Computed values

With DFT-HSE06, we obtain for an iodine-for-selenium substitution in Cu2CdSnS2Se2 (Fmm2, no. 42) (1 in 8) a substitution energy of 1.3 eV.
With DFT-HSE06, we obtain for LiBaBi (P63/mmc, no. 194) a theoretical widest gap near the Fermi level of 1.134 eV and a theoretical gap between filled and empty levels of 1.134 eV.
Calculations on an ordered MgSe0.5Te0.5(1 1 0) slab (P4/mmm, no. 123) (14.3 Å film) with DFT-PBEsol yield an ionization energy of 5.1 eV.
With DFT-HSE06, we obtain for the (11-20) surface of InAl4P4As (R3m) (5.9 Å film) a theoretical smallest direct gap of 1.146 eV.
With B3LYP, we obtain for neutral selenium on the sulfur site (site 3 of 4) in ordered CdS0.5Se0.125Te0.375 (P1, no. 1) (32-atom cell) a theoretical widest gap near the Fermi level of 1.326 eV and a theoretical gap between filled and empty levels of 1.326 eV.
With DFT-PBEsol, we obtain for a CaZnO2(10-10) slab (P3121, no. 152) (11.0 Å film) a surface energy of 1.0 J/m2.
Calculations on the (100) surface of Au2Ag (Cmcm) (8.2 Å film) with WC yield a density of states within about 0.2 eV of the Fermi level of 0.296 states/eV per atom.
With HSEsol, we obtain for a WRh3(0 0 1) slab (Pmmn, no. 59) (4.7 Å film) (remark: doubtful: it includes the strain energy of another functional's geometry) a surface energy of 2.9 J/m2.
In the lab, PtS2 (P-3m1) shows an optical gap of 1.6 eV (nanostructure, 1 layer). Calculations on a sheet of PtS2 (Pbca) (4 layers) with sX-LDA yield a theoretical band gap of 1.9 eV.
Calculations on a zinc-for-silver substitution in CaAg2In5 (Immm, no. 71) (1 in 6) with N12 (remark: doubtful: it includes the strain energy of another functional's geometry) yield a substitution energy of 0.2 eV.
Calculations on a neutral vacancy on the nickel sublattice in Rb4NiO4 (C2/m, no. 12) (36-atom cell) with DFT-r2SCAN yield a density of states within about 0.4 eV of the Fermi level of 0.410 states/eV per atom, a spin polarisation near the Fermi level of -42.66 %, a net spin moment of the cell of 4.546 μB and a largest spin moment on one atom of 1.058 μB.
With r2SCAN-L, we obtain for CaPt4Si2 (P42/mnm, no. 136) a density of states within about 0.4 eV of the Fermi level of 0.431 states/eV per atom.
Calculations on an ordered Cd0.8Zn0.2S0.2Se0.8(11-20) slab (R3m, no. 160) (6.3 Å film) with DFT-r2SCAN yield an electron affinity of 3.9 eV.
Calculations on SrLaCo (Cmcm, no. 63) with PET-OMat-S (machine-learned potential) yield a bulk modulus of 14 GPa.
Calculations on ordered MoOI3.5Cl0.5 (P1, no. 1) with r2SCAN+rVV10 yield an energy of formation of -0.9 eV/atom.
Calculations on a neutral vacancy on the bismuth sublattice (site 1 of 3) in Sc2Bi3SbTe9 (P1, no. 1) (30-atom cell, from the pure elements) with SevenNet-0+D3(BJ) (machine-learned potential) yield a defect formation energy of 1.2 eV.